DFT results

formula & space group & case & theory & remark & result & experimental value \\
\hline
diantimony pentaselenide & C2/c & - & GGA-PBEsol & - & volume 26.1 Å³ per atom & - \\
AuCrLu2C & P4/mmm & pressure: 4 GPa & r²SCAN & - & density of states within about 0.2 eV of the Fermi level 0.334 states/eV per atom; spin polarisation near the Fermi level 25.83 % & - \\
YCu5Te & P4/mmm & on the lattice of YPd5Te & LDA (VWN) & - & density of states within about 0.2 eV of the Fermi level 0.461 states/eV per atom & - \\
PdTa3 & Cmmm & - & GGA-PBEsol & - & lowest optical phonon at the zone centre (negative if imaginary) 62.08 cm⁻¹; electron-phonon coupling constant λ 0.632; electrons' mean free path at 300 K 4.328 nm & - \\
half-Heusler RhHfAs & - & - & PET-OMat-S (machine-learned potential) & - & shear modulus (Hill average) 53.00 GPa; Young's modulus (Hill average) 141.3 GPa; elastic constant C11 191.3 GPa; elastic constant C12 115.4 GPa; elastic constant C44 66.29 GPa; Poisson's ratio (Hill average) 0.333 & - \\
In4BAs5 & R3m & - & PET-OMat-S (machine-learned potential) & - & volume 26.5 Å³ per atom & - \\
M'-yttrium orthotantalate & P2/c & +2% biaxial (100) strain at constant perpendicular cell length & GGA-PBEsol & - & computed smallest direct gap 4.382 eV & unstrained YTaO4 (C2/c): band gap 5.0 eV (transmittance) \\
PdMoZr2 & P4/mmm & - & HISS & without LO-TO splitting & highest zone-center phonon frequency 236 cm⁻¹ & - \\
AgLi2PS4 & I-42m & - & r²SCAN & - & static dielectric constant 7.4 & - \\
Ga3In4N3As4 & R3m & - & PET-OMAD-S (machine-learned potential) & - & bulk modulus 77 GPa & - \\
Mg5ZnSe2Te4 & P3m1 & - & SCAN+rVV10 & - & volume 29.8 Å³ per atom & - \\
Ge4RuP4 & P1 & -3% biaxial strain in the (001) plane & HSE06 & - & lattice constant a 4.914 Å; lattice constant b 5.592 Å; lattice constant c 6.393 Å; density 5.502 g/cm³; mean distance to the nearest neighbour 2.305 Å; shortest distance from P to its first shell of neighbours 2.270 Å & - \\
MnFePtGa & F-43m & on the lattice of MnFeNiGa & GGA-PBEsol & - & mean distance to the nearest neighbour 2.453 Å; mean distance from the Pt site to its 8 nearest neighbours 2.453 Å & - \\
Ni2PdPtSi2 & P3m1 & - & PET-OMat-S (machine-learned potential) & - & formation energy -0.47 eV per atom & - \\
indium orthoniobate & Cmcm & - & r2SCAN+D3(BJ) & - & static dielectric constant 8.3 & - \\
ordered MgBr0.5I1.5 & Pm & under uniaxial strain of +1.5% in the [010] direction & MACE-MPA-0+D3(BJ) (machine-learned potential) & without LO-TO splitting & highest zone-center phonon frequency 272 cm⁻¹ & - \\
InAg3Sr2 & Cm & - & HSEsol+SOC & - & density of states within about 0.2 eV of the Fermi level 0.474 states/eV per atom & - \\
SnAlCuS4 & I-4 & - & GGA-PBEsol & - & elastic constant C13 32.73 GPa; elastic constant C33 69.23 GPa; elastic constant C44 32.57 GPa; Poisson's ratio (Hill average) 0.254; longitudinal speed of sound in a polycrystal 4.454 km/s; transverse speed of sound in a polycrystal 2.558 km/s & - \\
InNaSiF6 & P312 & - & LDA & doubtful & mean electron effective mass 0.82 electron masses & - \\
ordered Ba0.5Ca0.5S & R-3m & under biaxial strain of +0.8% in the (0001) plane & DD-r2SCANH & - & computed smallest direct gap 4.306 eV & - \\
TiBr2Cl & P1 & - & rVV10 & - & shear modulus (Hill average) 12.00 GPa; Young's modulus (Hill average) 30.42 GPa; largest spin moment on one atom 0.830 μB; Poisson's ratio (Hill average) 0.268 & - \\
GaInScN3 & P3m1 & - & HSE06 & - & computed smallest direct gap 2.881 eV & - \\
InVSbF6 & P3 & - & PBEsol+DMFT & - & largest lasting moment of a d shell in the paramagnet 2.974 μB; largest instantaneous moment of a d shell 3.006 μB & - \\
AlRhRu & Cmcm & - & PBEsol+SOC & - & computed band gap 0.00 eV & - \\
PtMgBaGe2 & I-4m2 & - & PET-OMat-S (machine-learned potential) & - & shear modulus (Hill average) 33.69 GPa; Young's modulus (Hill average) 85.45 GPa; elastic constant C11 101.4 GPa; elastic constant C12 35.01 GPa; elastic constant C13 47.50 GPa; elastic constant C33 90.15 GPa & - \\
Zn6CuMn & P4/mmm & under biaxial strain of +1% in the (001) plane & GGA-PBEsol & doubtful: it relaxed to a cell whose proportions differ from the given one's by over 8% & volume 13.1 Å³ per atom & - \\
AuBa2Si & R3m & - & GGA-PBEsol & doubtful: two programs disagree under PBEsol & resistivity times mean free path, ρλ (mean over directions) 25.91 10⁻¹⁶ Ω m²; resistivity times mean free path, ρλ (in the basal plane) 21.86 10⁻¹⁶ Ω m² & - \\
ordered TaNbGe0.5Si0.5 & P4mm & in the unit cell of Ta2Zr2GeSi & GGA-PBEsol & - & density of states within about 0.2 eV of the Fermi level 0.540 states/eV per atom & - \\
Pb4SSe2Te & R3m & - & PBE0 & without LO-TO splitting & highest zone-center phonon frequency 201 cm⁻¹ & - \\
ZrIn2N2 & R-3m & - & HSE06+D3(BJ) & - & mean electron effective mass 0.30 electron masses & - \\
ZnRh2Hf & Pmmm & in the unit cell of TaRh2Zn & HSE06 & - & computed band gap 0.00 eV & - \\
MoSrF6 & I4/m & under uniaxial strain of +2% in the [110] direction & r²SCAN & - & volume 21.2 Å³ per atom & - \\